HSE06 hybrid DFT run on Sn6SiO8 (F-43m) finished: calculated band-gap energy = 2.25 eV
r2SCAN meta-GGA run on LaIrSb₂ (P4/nmm, No. 129) finished: ρ_el-ph (T = 300 K, lowest-resistivity direction) = 29.18 μΩ·cm, ρ_max/ρ_min over crystal directions = 2.12, phonon-limited resistivity at 77 K from the Ziman formula (r2SCAN) = 6.80 μΩ·cm, r2SCAN relative temperature coefficient of the electron-phonon resistivity, d(ln ρ)/dT, at 300 K = 0.349 % per K, electron transport lifetime τ_tr at 300 K (Drude model, r2SCAN) = 9.6 fs, Drude plasma frequency calculated with r2SCAN = 3.80 eV
r2SCAN+rVV10 run on Na₂ZnSe₂ (Ibam, No. 72) finished: atomic volume = 23.1 Å3/atom
r2SCANh run on LiHCl2 (Pmn21) finished: calculated smallest direct band-gap energy E_g,dir = 7.52 eV, theoretical density = 1.91 g/cm^3
DFT (PBE) run on LuTeCl (P21/m) finished: atomic volume = 37.4 Å3/atom
vdW-DF-cx run on BiBrF₂ (Pmmn, No. 59) finished: theoretical density = 6.36 g/cm^3
r2SCAN+rVV10 run on K2PdBr6 (R-3) finished: magnetic moment per atom = 0.00 μB/atom
DFT-LDA run on La₂Th (P3̄m1, No. 164) finished: spin-fluctuation repulsion μ_s = 0.30
phonons alone in PBEsol, at 300 K run on NaCa₂N (P6₃/mmc, No. 194) finished: electron mean free path at 300 K = 26.0 nm
HSE06 hybrid DFT run on NaSiBO₄ (I4̄, No. 82) finished: enthalpy of formation = -2.62 eV atom⁻¹
PBE0 run on α′-HfMo₂O₈ finished: calculated band-gap energy = 5.65 eV
r2SCAN+rVV10 run on AgI (P6₃/mmc, No. 194) finished: wavenumber of the softest optical phonon = 47 cm-1, maximum zone-center phonon frequency with LO-TO splitting = 109 cm-1, frequency of Ag vibrating in phase with its periodic images = 56 cm-1
r2SCAN+rVV10 run on In₂SeS₂ (I4₁md, No. 109) finished: atomic volume = 30.2 Å3/atom
PBEsol, with HSE06's band energies run on RbAlTe₂ (I4/mcm, No. 140), carriers: electrons finished: best-axis electron mobility from a full-matrix-element calculation = 120 cm²/(V s), μ_e ⊥ c (tetragonal, trigonal or hexagonal) = 100 cm²/(V s), mobility of electrons parallel to the crystallographic c axis = 120 cm²/(V s), electron weighted mobility μ_w (mobility × DOS mass^(3/2)) = 23 cm²/(V s), electron momentum scattering time = 23 fs, absolute value of the Seebeck coefficient S at n = 10¹⁸ cm⁻³ (n-type, same model) = 350 μV K⁻¹
r2SCAN meta-GGA run on KZr₂CO₂ (P3̄m1, No. 164), wavelength: 633, thickness: 10 finished: minimum ħω_p over polarizations = 0.48 eV, width of the transparency window above the lowest plasmon = 0.45 eV, optical reflectance for 633 nm light = 13 %, −ε′/ε″ (633 nm) = 0.00, lightness in CIE L*a*b* colour space = 54, CIELAB a* = -7
HSE06 hybrid DFT run on BN (F4̄3m, No. 216) finished: calculated smallest direct band-gap energy E_g,dir = 10.65 eV, theoretical density = 3.54 g/cm^3, decomposition energy (negative if stable) = 41 meV per atom [expt.: density = 3.45 g/cm³ (zincblende, 298 K); BN (hexagonal (layered), P63/mmc): smallest direct gap = 6.42 eV (film, 300 K, photocurrent excitation spectroscopy)]
r2SCAN meta-GGA run on NaAcTe₂ (R3̄m, No. 166), element: Na finished: r²SCAN minimum phonon wavenumber (q = 0 optical modes and cell-doubling modes) = 24 cm-1
r2SCAN+rVV10 run on Sr₂Sb₂O₂Se₃ (C2/m, No. 12) finished: enthalpy of formation = -1.71 eV atom⁻¹
r2SCAN+rVV10 run on ThOS (P4/nmm, No. 129) finished: ε(0) = 23.7
r2SCAN with the coupling to phonons run on MgCuGe (P4/nmm, No. 129) finished: Sommerfeld constant γ from r2SCAN = 2.58 mJ/(mol K²)
r2SCAN+rVV10 run on HgICl (Pmc2₁, No. 26) finished: atomic volume = 32.9 Å3/atom
r2SCAN+rVV10 run on Sr₅Sb₂O₂ (Pbam, No. 55) finished: electron density-of-states effective mass = 0.43 m_e, effective electron mass m_n* in the direction of lowest mass = 0.31 m_e, m*_e along the heaviest axis = 0.83 m_e, splitting between the lowest and next conduction bands at the conduction band minimum = 0.13 eV, m*_DOS,h = 0.55 m_e, lowest hole effective mass in any crystal direction = 0.15 m_e
r2SCAN meta-GGA run on MgSiF6 (Fm-3m) finished: enthalpy of formation = -3.60 eV atom⁻¹
r2SCAN meta-GGA run on Nb₂₂Cd₅C₂₂ (I4/mmm, No. 139) finished: enthalpy of formation = -0.54 eV atom⁻¹
HSE06 hybrid DFT run on NaZnZr2F11 (C2/m) finished: calculated smallest direct band-gap energy E_g,dir = 8.29 eV
r2SCAN meta-GGA run on brezinaite (Cr3S4) (C2/m) finished: theoretical density = 3.90 g/cm^3, Fermi-level density of states = 0.17 per eV per atom [expt.: density = 4.11 g/cm³ (brezinaite)]
r2SCAN meta-GGA run on La₄O₄SeS (P3̄m1, No. 164) finished: atomic volume = 20.3 Å3/atom
r2SCAN meta-GGA run on LaCoSi₂ (Cmcm, No. 63) finished: theoretical density = 5.89 g/cm^3, decomposition energy (negative if stable) = 26 meV per atom, cohesive energy = 5.17 eV atom⁻¹, Fermi-level density of states = 0.54 per eV per atom
HSE06 hybrid DFT run on ThHgAsP (P3m1, No. 156) (remark: without LO-TO splitting) finished: highest-frequency Γ mode without LO–TO splitting = 313 cm-1
DFT (PBEsol) run on NaTi₂CO₂ (P3̄m1, No. 164) finished: ρ_el-ph (T = 300 K, lowest-resistivity direction) = 16.50 μΩ·cm, ρ_max/ρ_min over crystal directions = 63.67, ρ_ph(77 K) from Ziman's resistivity formula = 1.11 μΩ·cm, temperature coefficient of resistivity (TCR) due to electron-phonon scattering at 300 K = 0.48 % per K, Drude relaxation time at 300 K = 12.4 fs, PBEsol plasma energy = 4.02 eV
r2SCAN meta-GGA run on LuInF₆ (Fm3̄m, No. 225) finished: enthalpy of formation = -3.56 eV atom⁻¹
DFT (PBE) run on La₅RhCuAl (Amm2, No. 38) finished: theoretical density = 6.58 g/cm^3, decomposition energy (negative if stable) = 83 meV per atom, cohesive energy = 4.52 eV atom⁻¹, Fermi-level density of states = 1.13 per eV per atom